rVV10 predicts that trigonal WVS3Se (space group P3m1) has a volume of 18.9 Å³/atom. DFT-LDA gives tetragonal CdCs2GeO4 (space group I-4) (remark: doubtful: it includes the strain energy of another functional's geometry) an energy of formation of -1.83 eV/atom. hybrid DFT (HSE06) predicts that tetragonal Mn12La (space group I4/mmm) has a density of states within about 0.4 eV of the Fermi level of 0.639 states/eV per atom, a spin polarisation near the Fermi level of -55.90 % and a largest spin moment on one atom of 4.154 μB. hybrid DFT (HSE06) gives Sc3Ir2Zn (space group P4/mmm) (remark: doubtful: it includes the strain energy of another functional's geometry) an energy of formation of -0.99 eV/atom. mBEEF predicts that NbW3Se6Te2 (space group P-6m2) (+1.6% uniaxial strain along [1-100], other dimensions held) has a density of states within about 0.4 eV of the Fermi level of 0.242 states/eV per atom. MACE-MPA-0 (machine-learned potential) predicts that chalcopyrite ZnGeAs2 (space group I-42d) has a volume of 23.5 Å³/atom. Experiment gives ZnGeAs2 (I-42d) a volume of 22.40 Å³/atom (diffraction). DFT (PBEsol) predicts that Rb2MgCdF6 (space group Fm-3m) (+2% biaxial strain in the (001) plane, other dimensions held) has a calculated smallest direct gap of 4.851 eV. PBE0 gives cubic SnIrMnHf (space group F-43m) a volume of 16.0 Å³/atom. MS-PBEl predicts that monoclinic W3HfC2N2 (space group C2/m) (remark: doubtful: it includes the strain energy of another functional's geometry) has an energy of formation of -0.23 eV/atom. DFT (PBEsol) predicts that Co2RuNi2Al5 (space group P4mm) (-3% uniaxial strain along [001]) has a lattice constant a of 2.937 Å, a lattice constant c of 13.60 Å, a density of 6.670 g/cm³, a mean distance to the nearest neighbour of 2.471 Å, a shortest distance from Ru to its first shell of neighbours of 2.503 Å and a longest distance from Ru to its first shell of neighbours of 2.521 Å. DFT (r2SCAN) predicts that monoclinic Ti10B5CSi4 (space group Pm) (-0.5% uniaxial strain along [100]) has a volume of 13.3 Å³/atom. PET-OMat-S (machine-learned potential) gives tetragonal ZnNi2Hf (space group P4/mmm) an energy of formation of -0.37 eV/atom. MACE-MPA-0 (machine-learned potential) predicts that tetragonal AgRb5O2S (space group P4/mmm) has a bulk modulus of 24 GPa. GAM predicts that rhombohedral Ga4PdCo2Ir (space group R-3m) has a calculated band gap of 0.00 eV. SevenNet-l3i5 (machine-learned potential) gives Fe5GaAl4 (space group P4/mmm) a lowest optical phonon at the zone centre (negative if imaginary) of 94.32 cm⁻¹. DFT (r2SCAN) predicts that BaYCu2Si2 (space group P-3m1) has a volume of 21.6 Å³/atom.